Relaxed structures from a DFT study of interstitial Pt in LiTaO3 (R3c)

They can include metastable forms and reference structures, such as a clean host or a free molecule. Learned potentials proposed many of the starting structures, and made any amorphous part.

A periodic cell (Li16O48PtTa16, charge +5, atomic moments summing to 0.9 μB), relaxed in r2SCAN with forces of up to 0.14 eV/Å left:
81
Lattice="5.1374 -8.8982 0 -5.1374 -8.8982 0 -5.1374 -2.9661 -9.201" pbc="T T T"
Ta -5.214 -6.026 -8.558
Ta -5.082 -14.843 -8.525
Ta -2.605 -10.459 -8.521
Ta -7.76 -10.389 -8.381
O -6.79 -15.033 -7.563
O -1.552 -11.759 -7.572
O -1.928 -8.891 -7.601
O -4.148 -16.188 -7.522
O -1.68 -15.05 -7.52
O -4.501 -13.348 -7.489
O -6.75 -11.739 -7.468
O -4.236 -10.66 -7.547
O -7.046 -8.875 -7.478
O -4.197 -7.33 -7.527
O -4.492 -4.502 -7.535
O -4.245 -19.49 -7.402
Li -5.181 -17.804 -7.038
Li -2.589 -13.341 -6.992
Li -5.128 -8.996 -6.975
Li -2.566 -4.485 -6.842
Ta -2.544 -7.402 -6.442
Ta -2.581 -16.327 -6.275
Ta 0.004 -12.071 -6.305
Ta -5.207 -11.891 -6.221
O -3.569 -17.688 -5.246
O -3.288 -14.819 -5.243
O -6.148 -13.209 -5.209
O -1.06 -13.22 -5.217
O -3.471 -12.004 -5.204
O -0.855 -10.44 -5.198
O -5.761 -10.331 -5.231
O -3.479 -8.85 -5.194
O -0.982 -7.735 -5.242
O -6.071 -7.595 -5.213
O -3.168 -6.018 -5.217
O -3.547 -3.273 -5.229
Li -0.096 -5.962 -4.676
Li -5.093 -5.904 -4.609
Li -2.579 -1.607 -4.646
Pt -2.579 -10.405 -4.297
Ta 0.14 -8.861 -3.951
Ta -2.649 -13.55 -3.928
Ta -5.289 -8.832 -3.941
Li -2.567 -7.392 -3.878
Ta -2.592 -4.486 -3.889
O -1.976 -11.791 -3.012
O -4.103 -10.284 -3.005
O 0.961 -10.267 -2.954
O -1.735 -9.102 -3.003
O -1.668 -18.018 -2.909
O -1.595 -14.711 -2.914
O -4.256 -13.612 -2.918
O 0.901 -13.629 -2.94
O -4.407 -7.437 -2.934
O 0.633 -7.412 -2.914
O -1.643 -5.906 -2.938
O -1.953 -2.953 -2.949
Li 0.01 -11.931 -2.37
Li -0.042 -3.03 -2.402
Li 2.551 -7.439 -2.165
Li -2.658 -7.417 -1.815
Ta -0.013 -14.861 -1.58
Ta 2.541 -10.437 -1.611
Ta -0.067 -5.996 -1.58
Ta -2.598 -10.401 -1.408
O -1.051 -16.185 -0.673
O -0.642 -13.31 -0.655
O -0.93 -1.752 -0.652
O -3.56 -11.783 -0.607
O 1.552 -11.754 -0.632
O -0.922 -10.565 -0.606
O 1.911 -8.907 -0.649
O -1.09 -7.297 -0.599
O -3.545 -6.207 -0.55
O 1.574 -6.219 -0.636
O -0.704 -4.448 -0.638
O -3.281 -8.892 -0.543
Li -2.564 -13.473 -0.2
Li 5.028 -8.92 -0.093
Li -2.619 -4.511 -0.124
Li 0.006 -8.868 -0.018

A periodic cell (Li38O114PtTa38, charge +5, atomic moments summing to 0.9 μB), relaxed in r2SCAN:
191
Lattice="7.706 10.3812 4.6005 12.8434 -1.483 -4.6005 -5.1374 11.8642 -4.6005" pbc="T T T"
Li 7.73 10.425 -9.147
O 8.373 8.933 -7.512
O 6.147 10.558 -7.531
O 8.634 11.668 -7.53
Li 5.133 8.896 -7.049
Li 10.253 8.881 -6.854
Li 7.715 13.38 -6.895
Ta 10.292 5.924 -6.16
Ta 2.506 10.403 -6.226
Ta 7.745 10.418 -6.218
Ta 10.294 14.856 -6.188
O 4.452 7.45 -5.291
O 6.731 9.031 -5.283
O 4.217 10.219 -5.293
O 12.204 3.022 -5.211
O 9.272 4.609 -5.204
O 6.768 5.719 -5.208
O 11.949 5.715 -5.236
O 9.643 7.45 -5.2
O 1.556 9.079 -5.216
O 11.85 9.061 -5.208
O -0.943 10.195 -5.237
O 9.355 10.165 -5.218
O 1.928 11.926 -5.225
O 7.073 11.903 -5.211
O 12.202 11.907 -5.231
O 4.133 13.528 -5.204
O 9.285 13.514 -5.228
O 6.786 14.627 -5.214
O 11.926 14.616 -5.229
O 9.629 16.368 -5.226
O 11.876 17.906 -5.149
Li 2.538 7.419 -4.676
Li 10.279 2.975 -4.56
Li 7.714 7.394 -4.644
Li 12.813 7.381 -4.559
Li 10.281 11.844 -4.598
Li 0.01 11.893 -4.605
Li 5.145 11.889 -4.644
Li 7.687 16.316 -4.562
Li 12.864 16.269 -4.549
Ta 5.128 8.907 -4.163
Ta -0.079 8.964 -3.953
Ta 7.693 4.38 -3.929
Ta 12.852 4.46 -3.867
Ta 10.278 8.893 -3.869
Ta 12.865 13.322 -3.906
Ta -2.564 13.388 -3.908
Ta 2.565 13.358 -3.868
Ta 7.761 13.373 -3.927
Ta 10.276 0.044 -3.845
Ta 10.229 17.776 -3.841
Ta 15.453 17.764 -3.835
O 8.617 -0.186 -2.928
O 5.776 1.527 -2.917
O 10.933 1.553 -2.912
O 3.569 3.131 -2.92
O 8.718 3.125 -2.921
O 13.874 3.137 -2.939
O 6.057 4.23 -2.927
O 11.216 4.251 -2.911
O 3.233 5.983 -2.891
O 8.315 5.968 -2.913
O 13.49 6.005 -2.929
O 0.979 7.592 -2.934
O 11.281 7.577 -2.91
O 6.096 7.653 -2.922
O -1.661 8.686 -2.923
O 3.546 8.678 -2.946
O 8.61 8.705 -2.887
O 13.763 8.706 -2.919
O 0.633 10.428 -2.927
O 5.72 10.382 -2.945
O 10.912 10.429 -2.922
O 16.071 10.401 -2.927
O -1.578 12.021 -2.924
O 3.557 12.018 -2.887
O 8.711 12.031 -2.926
O 13.848 12.005 -2.935
O 0.914 13.137 -2.926
O 6.078 13.131 -2.918
O 11.193 13.144 -2.918
O 16.327 13.113 -2.933
O -1.912 14.894 -2.935
O 3.208 14.884 -2.908
O 8.343 14.89 -2.92
O 13.488 14.864 -2.931
O 0.983 16.44 -2.907
O 16.429 16.438 -2.905
O 6.119 16.484 -2.909
O 11.256 16.459 -2.915
O 3.457 17.576 -2.933
O 8.592 17.594 -2.909
O 13.776 17.569 -2.929
O 10.893 19.327 -2.931
Li 5.174 5.917 -2.478
Li 2.547 10.364 -2.473
Li 7.681 10.412 -2.482
Li 7.723 1.478 -2.261
Li -0.044 5.909 -2.273
Li 10.295 5.914 -2.273
Li 15.43 14.801 -2.292
Li 5.14 14.86 -2.272
Li 10.265 14.853 -2.261
Li 7.663 19.275 -2.307
Li 15.362 5.902 -2.244
Li 12.816 10.385 -2.243
Li -0.001 14.796 -2.234
Li 5.127 8.94 -1.784
Ta 7.729 7.334 -1.679
Ta 2.438 7.433 -1.729
Ta 5.188 11.939 -1.674
Ta 5.165 2.921 -1.63
Ta -0.03 2.986 -1.561
Ta 10.271 2.984 -1.564
Ta 12.839 7.386 -1.562
Ta 15.417 11.828 -1.591
Ta -0.074 11.863 -1.642
Ta 10.299 11.915 -1.638
Ta 2.604 16.325 -1.555
Ta 7.688 16.302 -1.564
Ta 12.852 16.258 -1.618
Ta 5.077 20.776 -1.603
Ta 18.002 7.398 -1.331
O 1.677 11.692 -0.659
O 1.922 0.06 -0.629
O 4.128 1.656 -0.627
O 1.637 2.753 -0.622
O 6.77 2.775 -0.607
O 4.447 4.519 -0.646
O 9.626 4.524 -0.635
O 1.606 6.122 -0.624
O 6.639 6.12 -0.626
O 11.827 6.099 -0.607
O 9.3 7.224 -0.614
O 14.512 7.188 -0.646
O 4.292 7.44 -0.559
O 6.834 8.907 -0.581
O 12.205 8.944 -0.623
O 17.287 8.929 -0.563
O 1.966 8.95 -0.615
O 4.247 10.413 -0.586
O 9.269 10.492 -0.65
O 14.393 10.541 -0.627
O 19.521 10.532 -0.642
O 6.783 11.624 -0.626
O 17.062 11.642 -0.633
O 11.909 11.653 -0.629
O 4.492 13.361 -0.617
O 9.626 13.381 -0.605
O 14.763 13.379 -0.629
O 1.562 15.001 -0.617
O 6.68 14.978 -0.628
O 11.827 14.99 -0.619
O 4.223 16.102 -0.606
O 9.334 16.1 -0.604
O 7.052 17.848 -0.614
O 1.927 17.868 -0.64
O 4.122 19.438 -0.628
O 1.681 20.609 -0.538
Li 2.507 4.45 0.006
Li 7.746 4.442 0.029
Li 10.305 8.846 0.006
Li 15.366 8.895 0.039
Li 12.817 13.346 0.004
Li 2.592 13.409 0.006
Li 7.688 13.388 0.031
Li 5.142 17.783 0.044
Pt 5.122 8.896 0.473
Ta 2.421 10.499 0.629
Ta 7.853 10.462 0.638
Ta 5.127 5.743 0.666
Ta 10.259 5.932 0.733
Ta 12.802 10.376 0.694
Ta 5.139 14.818 0.737
Ta 10.264 14.822 0.727
O 3.5 5.77 1.675
O 5.787 7.478 1.701
O 10.886 7.482 1.662
O 3.595 9.054 1.677
O 8.663 9.059 1.675
O 13.826 9.063 1.667
O 6.025 10.163 1.687
O 11.17 10.179 1.664
O 8.367 11.906 1.68
O 6.158 13.488 1.671
O 8.621 14.617 1.689
O 5.776 16.34 1.695
Li 7.744 7.393 2.33
Li 5.127 11.916 2.341
Li 10.292 11.882 2.358

A periodic cell (Li38O114PtTa38, charge +5, atomic moments summing to 0.9 μB), relaxed in r2SCAN with forces of up to 0.12 eV/Å left:
191
Lattice="7.706 10.3812 4.6005 12.8434 -1.483 -4.6005 -5.1374 11.8642 -4.6005" pbc="T T T"
O 8.35 8.967 -7.536
O 6.156 10.54 -7.519
O 8.633 11.689 -7.5
Li 5.189 8.869 -6.884
Li 10.247 8.882 -6.893
Li 7.67 13.355 -6.834
Ta 2.627 10.232 -6.321
Ta 10.309 5.97 -6.205
Ta 7.702 10.345 -6.164
Ta 10.278 14.781 -6.204
O 4.113 13.47 -5.283
O 12.204 3.003 -5.23
O 9.297 4.612 -5.243
O 6.793 5.743 -5.226
O 11.928 5.712 -5.231
O 4.482 7.489 -5.228
O 9.637 7.47 -5.231
O 11.862 9.031 -5.205
O 1.557 9.07 -5.212
O 6.694 9.057 -5.211
O 4.183 10.192 -5.223
O 9.379 10.167 -5.248
O -0.879 10.284 -5.233
O 1.731 11.863 -5.214
O 7.062 11.903 -5.226
O 12.165 11.913 -5.183
O 9.258 13.492 -5.242
O 6.769 14.61 -5.234
O 11.903 14.597 -5.193
O 9.62 16.318 -5.235
O 11.827 17.932 -5.234
Li 10.29 2.935 -4.614
Li 2.603 7.405 -4.568
Li 7.697 7.42 -4.564
Li 5.162 11.823 -4.607
Li 7.665 16.306 -4.613
Li 12.83 16.313 -4.574
Li 15.37 20.719 -4.577
Li 12.848 7.382 -4.545
Li 10.235 11.863 -4.534
Pt 0.01 11.879 -4.312
Ta 7.8 4.486 -3.962
Ta -0.031 8.729 -3.98
Ta -2.718 13.437 -3.964
Ta 2.732 13.445 -3.96
Ta 10.281 -0.011 -3.876
Ta 12.878 4.43 -3.902
Ta 5.121 8.907 -3.868
Ta 10.234 8.887 -3.851
Ta 7.676 13.307 -3.896
Li 0.009 14.882 -3.895
Ta 10.252 17.7 -3.943
Ta 15.408 17.798 -3.868
Ta 12.847 13.373 -3.78
O 5.819 1.516 -2.961
O 13.863 3.085 -2.951
O 6.069 4.299 -2.967
O 0.627 10.5 -3.023
O -1.514 11.982 -3.024
O 0.842 13.192 -3.02
O 8.615 -0.213 -2.891
O 10.903 1.527 -2.926
O 3.553 3.097 -2.933
O 8.706 3.145 -2.935
O 11.198 4.244 -2.928
O 3.197 5.976 -2.919
O 8.35 5.996 -2.932
O 13.482 5.957 -2.919
O 0.983 7.572 -2.924
O 6.123 7.593 -2.913
O 11.27 7.575 -2.923
O -1.635 8.719 -2.931
O 3.468 8.684 -2.924
O 8.602 8.696 -2.915
O 13.764 8.674 -2.926
O 10.901 10.425 -2.924
O 16.052 10.415 -2.919
O 5.752 10.451 -2.939
O 3.504 12.027 -2.945
O 8.696 12.024 -2.924
O 13.837 12.014 -2.902
O 6.028 13.142 -2.943
O 11.188 13.144 -2.891
O 16.329 13.13 -2.926
O -1.812 14.828 -2.935
O 3.24 14.882 -2.916
O 8.345 14.87 -2.932
O 13.511 14.887 -2.885
O 0.943 16.368 -2.932
O 6.127 16.475 -2.924
O 11.286 16.457 -2.929
O 16.433 16.482 -2.937
O 3.447 17.571 -2.928
O 8.626 17.58 -2.933
O 13.77 17.591 -2.913
O 10.942 19.273 -2.933
Li 7.751 1.508 -2.469
Li 7.695 19.261 -2.406
Li 15.419 5.915 -2.297
Li 5.131 5.995 -2.287
Li 10.274 5.964 -2.268
Li 2.599 10.372 -2.261
Li 7.678 10.383 -2.279
Li 12.833 10.364 -2.271
Li 10.287 14.81 -2.276
Li 15.431 14.837 -2.302
Li -0.011 5.903 -2.247
Li 5.153 14.837 -2.228
Ta 5.197 3.044 -1.85
Li -0.046 14.861 -1.825
Ta 7.711 16.244 -1.653
Ta -0.072 2.963 -1.636
Ta 10.311 3.024 -1.641
Ta 2.575 7.426 -1.579
Ta 7.684 7.408 -1.57
Ta 12.841 7.39 -1.59
Ta 17.98 7.404 -1.563
Ta 10.254 11.847 -1.57
Ta 5.102 11.87 -1.589
Ta 15.418 11.851 -1.571
Ta 2.53 16.333 -1.567
Ta 12.837 16.339 -1.56
Ta 5.054 20.766 -1.649
Ta -0.013 11.868 -1.414
O 1.679 2.782 -0.656
O 7.02 17.859 -0.67
O 1.939 0.065 -0.615
O 4.245 1.562 -0.598
O 6.728 2.723 -0.612
O 4.526 4.383 -0.599
O 9.615 4.483 -0.618
O 1.555 6.096 -0.631
O 6.676 6.074 -0.634
O 11.809 6.095 -0.62
O 4.205 7.171 -0.617
O 9.327 7.204 -0.605
O 14.484 7.18 -0.623
O 7.04 8.939 -0.614
O 12.199 8.933 -0.626
O 17.333 8.923 -0.602
O 1.907 8.963 -0.649
O 4.104 10.543 -0.642
O 9.243 10.537 -0.614
O 14.404 10.534 -0.631
O 19.553 10.535 -0.61
O 11.91 11.638 -0.627
O 17.063 11.634 -0.618
O 1.653 11.693 -0.613
O 6.749 11.657 -0.623
O 4.483 13.405 -0.637
O 9.626 13.396 -0.624
O 14.785 13.398 -0.624
O 1.526 14.983 -0.617
O 6.685 14.998 -0.637
O 11.837 15.006 -0.613
O 4.177 16.096 -0.618
O 9.332 16.113 -0.618
O 1.908 17.843 -0.618
O 4.146 19.45 -0.617
O 1.65 20.538 -0.629
Li 12.849 13.329 -0.193
Li 15.385 8.88 -0.086
Li 2.588 4.509 -0.034
Li 7.702 4.491 -0.028
Li 5.123 8.902 0.03
Li 10.262 8.898 -0.029
Li 7.699 13.349 -0.008
Li 5.065 17.773 0.003
Li 2.58 13.372 0.059
Ta 5.131 5.935 0.722
Ta 10.246 5.928 0.721
Ta 12.826 10.342 0.687
Ta 2.584 10.354 0.743
Ta 7.654 10.397 0.694
Ta 5.11 14.851 0.71
Ta 10.24 14.852 0.692
O 3.481 5.69 1.657
O 5.783 7.419 1.696
O 10.903 7.46 1.703
O 3.576 9.03 1.669
O 13.853 9.036 1.653
O 8.688 9.072 1.695
O 6.032 10.153 1.678
O 11.192 10.175 1.667
O 8.328 11.907 1.675
O 6.125 13.504 1.68
O 8.621 14.614 1.675
O 5.783 16.373 1.655
Li 10.233 11.84 2.196
Li 7.68 7.409 2.333
Li 5.104 11.845 2.325

A periodic cell (Li16O48PtTa16, charge +2), relaxed in r2SCAN with forces of up to 0.29 eV/Å left:
81
Lattice="5.1374 -8.8982 0 -5.1374 -8.8982 0 -5.1374 -2.9661 -9.201" pbc="T T T"
Ta -5.102 -14.893 -8.552
Ta -5.217 -5.984 -8.56
Ta -2.605 -10.448 -8.522
Ta -7.761 -10.412 -8.382
O -6.795 -15.051 -7.581
O -4.531 -13.358 -7.602
O -1.59 -11.767 -7.561
O -1.917 -8.907 -7.574
O -4.179 -7.315 -7.571
O -4.263 -19.5 -7.459
O -4.16 -16.212 -7.512
O -1.678 -15.093 -7.549
O -6.77 -11.787 -7.525
O -4.237 -10.662 -7.543
O -7.061 -8.907 -7.458
O -4.518 -4.46 -7.549
Li -5.148 -8.979 -6.966
Li -2.628 -13.391 -6.919
Li -2.604 -4.488 -6.893
Li -0.038 -8.966 -6.842
Ta -2.567 -7.407 -6.426
Ta -0.032 -12.003 -6.26
Ta -2.63 -16.389 -6.196
Ta -5.197 -11.953 -6.239
O -6.218 -13.266 -5.262
O -1.046 -13.257 -5.255
O -3.615 -12.375 -5.325
O -0.671 -10.362 -5.29
O -3.623 -17.66 -5.202
O -3.225 -14.888 -5.183
O -5.756 -10.383 -5.243
O -3.494 -8.781 -5.235
O -6.048 -7.65 -5.236
O -1.035 -7.673 -5.186
O -3.222 -6.005 -5.228
O -3.55 -3.245 -5.232
Li 2.495 -10.44 -4.631
Li -0.035 -5.988 -4.625
Li -5.143 -5.94 -4.628
Pt -2.494 -10.372 -4.387
Ta -5.246 -8.891 -3.968
Ta -2.615 -13.46 -3.926
Ta -2.598 -4.475 -3.916
Ta -0.1 -8.92 -3.848
Li -2.592 -7.399 -3.843
O -1.867 -11.806 -3.031
O -4.081 -10.275 -3.047
O 0.649 -7.363 -2.966
O -1.948 -2.952 -2.962
O -1.654 -18.046 -2.937
O -1.577 -14.726 -2.941
O -4.215 -13.567 -2.905
O 0.9 -13.633 -2.95
O 0.942 -10.26 -2.937
O -4.403 -7.455 -2.943
O -1.639 -5.862 -2.932
O -1.534 -8.774 -2.526
Li 0.006 -11.947 -2.338
Li 2.531 -7.443 -2.284
Li 0 -3.005 -2.326
Li -2.591 -7.363 -1.77
Ta -0.018 -14.893 -1.604
Ta 2.521 -10.431 -1.624
Ta -0.025 -6.006 -1.611
Ta -2.559 -10.325 -1.535
O -1.037 -16.218 -0.672
O -0.665 -13.351 -0.675
O 1.554 -11.786 -0.663
O -3.585 -11.679 -0.661
O 1.889 -8.899 -0.664
O -0.655 -4.414 -0.68
O -0.933 -10.647 -0.638
O -3.282 -8.871 -0.552
O -3.538 -6.189 -0.57
O 1.614 -6.195 -0.639
O -0.965 -1.719 -0.649
O -1.043 -7.198 -0.517
Li -2.606 -13.377 -0.225
Li -0.043 -8.916 -0.041
Li 5.076 -8.934 -0.012
Li -2.56 -4.518 -0.04

A periodic cell (Li38O114PtTa38, charge +2), relaxed in r2SCAN:
191
Lattice="7.706 10.3812 4.6005 12.8434 -1.483 -4.6005 -5.1374 11.8642 -4.6005" pbc="T T T"
O 6.156 10.509 -7.56
O 8.352 8.954 -7.518
O 8.623 11.668 -7.516
Li 5.184 8.865 -6.829
Li 10.258 8.907 -6.85
Li 7.699 13.333 -6.808
Pt 3.912 12.606 -6.407
Ta 2.565 10.141 -6.263
Ta 10.274 5.94 -6.165
Ta 7.708 10.383 -6.174
Ta 10.281 14.787 -6.202
O 2.268 11.963 -5.36
O 6.825 14.662 -5.265
O 12.176 2.989 -5.183
O 9.255 4.62 -5.248
O 6.792 5.728 -5.247
O 11.932 5.716 -5.225
O 4.494 7.4 -5.185
O 9.632 7.466 -5.207
O 1.545 8.995 -5.205
O 11.836 9.04 -5.219
O 6.702 9.058 -5.219
O 4.206 10.037 -5.241
O -0.922 10.172 -5.208
O 9.354 10.172 -5.223
O 7.054 11.915 -5.224
O 12.201 11.905 -5.224
O 9.274 13.489 -5.23
O 11.919 14.616 -5.219
O 9.608 16.333 -5.243
O 11.837 17.928 -5.241
O 4.296 13.797 -4.891
Li 10.21 2.989 -4.638
Li 7.71 7.446 -4.563
Li 12.825 7.409 -4.553
Li -5.088 11.823 -4.565
Li 10.272 11.856 -4.555
Li 12.846 16.303 -4.559
Li 2.565 7.361 -4.526
Li -0.091 11.857 -4.508
Li 7.697 16.317 -4.539
Li 5.242 11.757 -4.358
Ta 10.347 -0.134 -4.08
Ta 7.696 4.548 -3.888
Ta 12.917 4.454 -3.919
Ta 5.144 8.872 -3.869
Ta 10.261 8.903 -3.862
Ta -2.577 13.339 -3.878
Ta 7.709 13.351 -3.874
Ta 12.83 13.352 -3.877
Ta 10.249 17.698 -3.929
Ta 15.408 17.799 -3.86
Ta -0.032 8.892 -3.85
Ta 2.559 13.4 -3.793
Li 7.575 1.736 -3.538
O 8.553 -0.542 -3.232
O 8.775 3.257 -2.957
O 5.767 1.529 -2.938
O 3.578 3.131 -2.9
O 13.844 3.106 -2.932
O 6.083 4.237 -2.9
O 11.24 4.316 -2.909
O 3.202 5.981 -2.926
O 8.375 6.044 -2.932
O 13.507 5.981 -2.921
O 0.99 7.58 -2.905
O 6.145 7.553 -2.912
O 11.295 7.59 -2.913
O -1.67 8.708 -2.909
O 3.483 8.686 -2.908
O 8.622 8.712 -2.912
O 13.778 8.697 -2.893
O 0.649 10.442 -2.948
O 5.764 10.423 -2.923
O 10.921 10.436 -2.924
O 16.065 10.413 -2.924
O -1.567 12.021 -2.923
O 3.569 12.027 -2.901
O 8.712 12.031 -2.926
O 13.837 12.007 -2.922
O 0.903 13.12 -2.93
O 6.08 13.118 -2.901
O 11.191 13.139 -2.914
O 16.329 13.155 -2.91
O -1.91 14.875 -2.928
O 8.339 14.882 -2.922
O 13.507 14.853 -2.909
O 11.279 16.408 -2.945
O 1.01 16.471 -2.905
O 6.129 16.481 -2.921
O 16.424 16.484 -2.921
O 3.493 17.596 -2.891
O 8.619 17.572 -2.931
O 13.755 17.582 -2.911
O 10.958 19.166 -2.871
O 10.738 1.437 -2.805
O 3.206 14.882 -2.825
Li 5.137 5.916 -2.261
Li 15.423 5.917 -2.289
Li -0.002 5.961 -2.288
Li 10.271 6.037 -2.257
Li 2.57 10.392 -2.281
Li 7.696 10.391 -2.263
Li 12.827 10.374 -2.252
Li 0.002 14.823 -2.253
Li 5.147 14.828 -2.261
Li 10.251 14.804 -2.253
Li 15.43 14.857 -2.274
Li 7.651 19.238 -2.242
Ta 15.407 11.861 -1.658
Ta 5.192 2.927 -1.568
Ta 0.039 3.017 -1.616
Ta 10.342 3.185 -1.603
Ta 18.021 7.315 -1.643
Ta 2.591 7.427 -1.592
Ta 7.705 7.432 -1.553
Ta 12.852 7.397 -1.573
Ta -0.014 11.843 -1.554
Ta 10.277 11.86 -1.573
Ta 7.707 16.314 -1.567
Ta 12.823 16.299 -1.595
Ta 5.132 20.765 -1.561
Ta 5.132 11.867 -1.548
Ta 2.559 16.336 -1.533
O 17.37 8.926 -0.757
O 1.925 0.057 -0.611
O 4.149 1.634 -0.612
O 1.653 2.76 -0.625
O 4.511 4.485 -0.631
O 9.602 4.616 -0.64
O 1.576 6.071 -0.634
O 6.714 6.088 -0.617
O 11.842 6.102 -0.606
O 4.216 7.199 -0.619
O 9.356 7.25 -0.594
O 14.505 7.197 -0.608
O 1.908 8.935 -0.614
O 12.216 8.941 -0.607
O 7.053 8.963 -0.627
O 4.132 10.531 -0.613
O 9.267 10.535 -0.627
O 19.583 10.521 -0.637
O 14.414 10.581 -0.584
O 1.644 11.646 -0.622
O 11.912 11.634 -0.611
O 17.016 11.65 -0.568
O 6.783 11.662 -0.607
O 4.489 13.395 -0.6
O 9.628 13.394 -0.613
O 1.557 14.992 -0.605
O 6.691 14.987 -0.619
O 11.842 14.965 -0.613
O 4.21 16.123 -0.587
O 9.347 16.097 -0.619
O 7.051 17.846 -0.616
O 1.901 17.862 -0.599
O 4.128 19.443 -0.613
O 1.653 20.547 -0.627
O 6.783 2.776 -0.536
O 14.805 13.33 -0.533
Li 15.427 8.905 -0.213
Li 2.598 4.428 0.012
Li 7.704 4.48 0.046
Li 5.147 8.897 0.01
Li 10.272 8.913 0.039
Li 2.562 13.34 -0.006
Li 7.705 13.343 0.011
Li 12.835 13.319 0.036
Li 5.125 17.801 0.043
Ta 5.131 5.88 0.699
Ta 2.562 10.348 0.714
Ta 12.82 10.339 0.734
Ta 7.723 10.381 0.724
Ta 5.151 14.846 0.726
Ta 10.309 14.81 0.719
Ta 10.272 5.97 0.761
O 6.067 10.138 1.646
O 3.489 5.711 1.671
O 5.812 7.437 1.652
O 10.932 7.491 1.694
O 3.572 9.029 1.66
O 8.719 9.058 1.689
O 11.181 10.189 1.691
O 8.349 11.921 1.682
O 6.131 13.507 1.696
O 8.62 14.637 1.685
O 5.791 16.368 1.687
O 13.79 9.022 1.756
Li 5.152 11.806 2.154
Li 7.732 7.414 2.34
Li 10.281 11.872 2.342
